First-principles data

With SevenNet-0+D3(BJ) (machine-learned potential), we obtain for β-Sn3N4 (remark: without LO-TO splitting) a highest optical phonon frequency at Γ of 727 cm⁻¹.

Calculations on CuAl in No. 221 with PBEsol (remark: without LO-TO splitting) yield a highest optical phonon frequency at Γ of 254 cm⁻¹.

With PET-MAD-S 1.6 (machine-learned potential), we obtain for zinc-blende AlP (biaxially strained by -1.2% in the (110) plane) (remark: without LO-TO splitting) a highest optical phonon frequency at Γ of 446 cm⁻¹. Experimentally, unstrained AlP (sphalerite, F-43m) has a zone-centre TO phonon of 439 cm⁻¹ (298 K).

Calculations on HgCdSe2 in No. 156 (P = 2 GPa) with rev-vdW-DF2 (remark: without LO-TO splitting) yield a highest optical phonon frequency at Γ of 186 cm⁻¹.

Calculations on Nowotny–Juza LiZnP (biaxially strained by -2% in the (001) plane) with PBEsol (remark: without LO-TO splitting) yield a highest optical phonon frequency at Γ of 401 cm⁻¹. In the lab, unstrained LiZnP (F-43m) shows a highest zone-centre phonon of 363 cm⁻¹ (Raman scattering).

With PET-MAD-S 1.6 (machine-learned potential), we obtain for TiMo in Cmmm (+1.2% shear strain between [100] and [010]) (remark: without LO-TO splitting) a highest optical phonon frequency at Γ of 235 cm⁻¹.

Calculations on SrCaO2 in No. 166 (P = 2 GPa) with r2SCAN (remark: without LO-TO splitting) yield a highest optical phonon frequency at Γ of 467 cm⁻¹.

With PBE, we obtain for GaSb (remark: without LO-TO splitting) a highest optical phonon frequency at Γ of 211 cm⁻¹. When it is measured, the highest zone-centre phonon is 225.6 cm⁻¹ (zinc blende, Raman scattering).

With PBE, we obtain for LaSc2N3 in No. 164 (remark: without LO-TO splitting) a highest optical phonon frequency at Γ of 564 cm⁻¹.

Calculations on Li3Sb in No. 123 with PET-MAD-S 1.6 (machine-learned potential) (remark: without LO-TO splitting) yield a highest optical phonon frequency at Γ of 352 cm⁻¹.

With PET-OMAD-S (machine-learned potential), we obtain for Ge5Si in No. 164 (remark: without LO-TO splitting) a highest optical phonon frequency at Γ of 383 cm⁻¹.

With PET-OMat-S (machine-learned potential), we obtain for CoAl3 in No. 123 (under biaxial strain of +2.4% in the (001) plane, other dimensions fixed) (remark: without LO-TO splitting) a highest optical phonon frequency at Γ of 270 cm⁻¹.

Calculations on Y4Sb2O in I4/mmm with MACE-MPA-0 (machine-learned potential) (remark: without LO-TO splitting) yield a highest optical phonon frequency at Γ of 411 cm⁻¹.

With PBEsol, we obtain for TaRuCoAl in No. 99 (remark: without LO-TO splitting) a highest optical phonon frequency at Γ of 374 cm⁻¹.

With PBE, we obtain for Heusler TiCo2Sn in Fm-3m (remark: without LO-TO splitting) a highest optical phonon frequency at Γ of 218 cm⁻¹.

With r2SCAN, we obtain for fluorite ThO2 (under biaxial strain of +2% in the (001) plane, other dimensions fixed) (remark: without LO-TO splitting) a highest optical phonon frequency at Γ of 443 cm⁻¹. When ThO2 (Fm-3m) is measured, the highest zone-centre phonon is 466 cm⁻¹ (by Raman spectroscopy, on a single crystal).